Task: estimate the PBE+D3(BJ) result for the (11-20) rhombohedral GaAlO3 surface (R3c, rhombohedral) (9.7 Å film).
Answer: computed band gap Eg 2.40 eV
Measurements on GaAlO3 (alloy, R-3c) find a band gap of 6.45 eV (film, XPS energy-loss onset).

Q: What does GFN1-xTB (tight binding) give for a sheet of BN?
A: The computed band gap Eg is 4.21 eV.

Q: What does DFT (PBEsol) give for the (010) surface of VCoSi (Pnma) (3.5 Å film)?
A: The computed band gap Eg is 0.00 eV.

Task: estimate the SCAN result for In (Im-3m).
Answer: computed band gap Eg 0.00 eV
When In (phase not stated) is measured, the band gap is 0 eV (a metal, no gap).

Task: estimate the DFT (PBE) result for monoclinic HfZrO4 (Pc, monoclinic).
Answer: computed band gap Eg 3.80 eV

Task: estimate the HSE06 hybrid DFT result for the (001) orthorhombic W2MoSi6 surface (C222, orthorhombic) (6.6 Å film).
Answer: computed band gap Eg 0.00 eV

Task: estimate the HSE06@PBE result for trigonal GaAl2N3 (P3m1, trigonal).
Answer: computed band gap Eg 4.34 eV
As measured, GaAl2N3 (alloy, P63mc) has a band gap of 4.87 eV (film, optical transmittance and reflectance).

Q: What does PBE+D3(BJ) give for a sheet of rhombohedral SbInSeTe2 (R3m, rhombohedral) (3 layers)?
A: The computed band gap Eg is 0.00 eV.

Task: estimate the DFT (PBEsol) result for orthorhombic Y4S5O (P2_12_12, orthorhombic).
Answer: computed band gap Eg 2.19 eV

Task: estimate the r2SCAN meta-GGA result for the (001) surface of PtCu4 (Immm) (13.2 Å film).
Answer: computed band gap Eg 0.00 eV

Q: What does r2SCAN meta-GGA give for a sheet of monoclinic W2Se3S (Cm, monoclinic) (1 layer)?
A: The computed band gap Eg is 1.73 eV.

Task: estimate the DFT (PBE) result for β-Si3N4.
Answer: computed band gap Eg 4.25 eV
In the lab, Si3N4 (amorphous) shows a band gap of 5.0 eV (298 K).

Q: What does HSE06@PBE give for rutile SnO2 (P4_2/mnm, tetragonal)?
A: The computed band gap Eg is 2.72 eV.
Measurements on it find a band gap of 3.7 eV (rutile).

Task: estimate the r2SCAN meta-GGA result for the (010) monoclinic In2GaSb2As surface (Cm, monoclinic) (4.5 Å film).
Answer: computed band gap Eg 1.41 eV

Q: What does HSEsol give for the (010) monoclinic Sn2Sb2Te5 surface (Cm, monoclinic) (12.4 Å film)?
A: The computed band gap Eg is 0.84 eV.

Task: estimate the DFT-LDA result for the (100) surface of W2CoB2 (Immm) (6.3 Å film).
Answer: computed band gap Eg 0.00 eV

Task: estimate the HSE06@PBE result for a sheet of Sn3Se4S2 (P-1) (1 layer).
Answer: computed band gap Eg 1.80 eV

Q: What does HSE06 hybrid DFT give for TiS3 (P21/m)?
A: The computed band gap Eg is 1.09 eV.
In the lab, it shows a band gap of 0.9 eV (77 K, photocurrent spectroscopy).

Q: What does HSE03 give for the (11-20) rhombohedral Al2PAs surface (R3m, rhombohedral) (4.0 Å film)?
A: The computed band gap Eg is 2.64 eV.

Q: What does DFT (PBE) give for tetragonal LuSi2NbO8 (I-4m2, tetragonal)?
A: The computed band gap Eg is 2.71 eV.

Task: estimate the RPBE result for a (010) film of WMoSi4 (about 8 Å thick ({001} on the underlying tetragonal axes), with Al for the outermost Si).
Answer: computed band gap Eg 0.00 eV

Q: What does optB88-vdW give for Ge2SSe (P21/m)?
A: The computed band gap Eg is 0.97 eV.
In experiments on Ge2SSe (alloy, Pnma), the band gap is 1.38 eV (polarised absorption and photoreflectance).

Task: estimate the DFT (PBE) result for Ga5P4Sb (Imm2).
Answer: computed band gap Eg 0.47 eV

Task: estimate the DFT (PBE) result for the (100) D022 TiAl3 surface (9.5 Å film).
Answer: computed band gap Eg 0.00 eV
Experimentally, bulk TiAl3 (phase not stated) has a band gap of 0 eV (metallic, no gap).